## BN (boron nitride) [No. 216], (111) plane strained biaxially by -1%
GGA-PBEsol results
lowest optical phonon at the zone centre (negative if imaginary): 1051 cm⁻¹
mean electronic relative permittivity: 4.615
long-wavelength refractive index (mean over directions): 2.148
birefringence (extraordinary less ordinary index): 0.016
measured: unstrained BN (F-43m): refractive index 2.1 (300 K, infrared); unstrained BN (hexagonal layered (hBN), P63/mmc): size of the birefringence 0.9 (single crystal, at 250 nm, optically negative, imaging spectroscopic ellipsometry); unstrained BN (zincblende, F-43m): electronic permittivity 4.5

## Lu3IrCo2 [No. 164]
SevenNet-0 (machine-learned potential) results
lowest optical phonon at the zone centre (negative if imaginary): -25.51 cm⁻¹